Computed values

At the HSE06@PBE level, trirutile MgTa2O6 shows a calculated smallest direct gap of 4.711 eV. As measured, it has a band gap of 4.28 eV (absorption edge in optical transmission).
At the PW91 level, the (010) surface of GaAlS3 (space group Cc) (9.6 Å film) shows a calculated smallest direct gap of 2.057 eV.
According to HSE06@PBE, tetragonal LiBGeO4 (space group I-4) has a calculated smallest direct gap of 6.704 eV.
At the HSE06 hybrid DFT level, rhombohedral GeSb2Se2Te2 (space group R3m) shows a calculated smallest direct gap of 0.379 eV.
At the DFT (PBEsol) level, InGaP2 (space group Pmn21) shows a calculated smallest direct gap of 0.977 eV. When Ga0.5In0.5P (alloy, F-43m) is measured, the band gap is 1.9 eV (298 K, direct, random alloy (disordered Ga/In)).
According to HSE06 hybrid DFT, the (11-20) surface plane of rhombohedral B2NP (space group R3m) (film 5.8 angstroms in thickness) has a calculated smallest direct gap of 2.047 eV.
At the HSE06@PBE level, the (001) surface plane of reidite (ZrSiO4) (film 10.5 angstroms in thickness) shows a calculated smallest direct gap of 6.370 eV.
At the HSE06 hybrid DFT level, the (010) surface of Ge5SSe2Te2 (space group Cm) (4.0 Å film) shows a calculated smallest direct gap of 1.569 eV.
At the r2SCAN meta-GGA level, the (11-20) surface plane of w-AlN (film 4.7 angstroms in thickness) shows a calculated smallest direct gap of 2.493 eV. In the lab, bulk AlN (wurtzite, P63mc) shows a band gap of 6.2 eV (300 K, direct).
At the HSE06@PBE level, Ge2SeTe (space group Cm) shows a calculated smallest direct gap of 1.005 eV.
At the HSE06 hybrid DFT level, an ultrathin sheet of rhombohedral Sb2Se2Te (space group R-3m) (2 ML) shows a calculated smallest direct gap of 0.745 eV.
At the HSE06@PBE level, an ultrathin sheet of 1T-HfS2 (3 ML) shows a calculated smallest direct gap of 2.945 eV.
At the r2SCAN+D3(BJ) level, an ultrathin sheet of monoclinic WMoS2Se2 (space group Pm) (2 ML) shows a calculated smallest direct gap of 1.041 eV. Experiment gives WMoS2Se2 (alloy, P63/mmc) an optical gap of 1.74 eV (nanostructure, UV-Vis absorbance).
At the DFT (PBEsol) level, the (100) surface of Ge2Sb2Te5 (space group P-1) (10.2 Å film) shows a calculated smallest direct gap of 0.428 eV. In the lab, bulk Ge2Sb2Te5 (hexagonal, P-3m1) shows an optical gap of 0.5 eV.
At the HSE06@PBE level, the (11-20) surface plane of alpha-GeTe (space group R3m) (film 6.2 angstroms in thickness) shows a calculated smallest direct gap of 1.042 eV.
At the r2SCAN meta-GGA level, the (001) surface plane of α-cristobalite GeO2 (film 12.6 angstroms in thickness) shows a calculated smallest direct gap of 2.699 eV. Measurements on bulk GeO2 (rutile, P42/mnm) find a band gap of 4.68 eV (10 K, optical absorption).
According to WC, the (110) surface plane of cubic InP (space group F-43m) (film 8.3 angstroms in thickness) has a calculated smallest direct gap of 1.278 eV. Measurements on bulk InP (cubic (-43m), F-43m) find a band gap of 1.35 eV.
At the HSE06 hybrid DFT level, orthorhombic W2MoSi6 (space group C222) shows a calculated smallest direct gap of 1.039 eV.
At the r2SCAN+D3(BJ) level, the (110) surface plane of c-BP (film 16.0 angstroms in thickness) shows a calculated smallest direct gap of 1.737 eV. When BP (F-43m) is measured, the smallest direct gap is 4.25 eV (film, photo- and electroreflectance).
According to MS2, the (11-20) surface of CdHgSSe (space group R3m) (8.5 Å film) has a calculated smallest direct gap of 1.252 eV.
At the PBE+D3 level, the (010) surface of GeSiO4 (space group Cmmm) (6.1 Å film) shows a calculated smallest direct gap of 2.511 eV.
According to PBE0@PBE, an ultrathin sheet of rhombohedral InGaSSe (space group R3m) (1-layer) has a calculated smallest direct gap of 3.480 eV.
At the HSE06@PBE level, rutile HfO2 shows a calculated smallest direct gap of 5.735 eV. Experimentally, HfO2 (phase not stated) has a smallest direct gap of 5.9 eV.
According to revPBE, the (11-20) surface plane of trigonal Rb2PdC2 (space group P-3m1) (film 10.7 angstroms in thickness) has a calculated smallest direct gap of 1.369 eV. When bulk Rb2PdC2 (P-3m1) is measured, the smallest direct gap is 2.77 eV (powder, diffuse reflectance).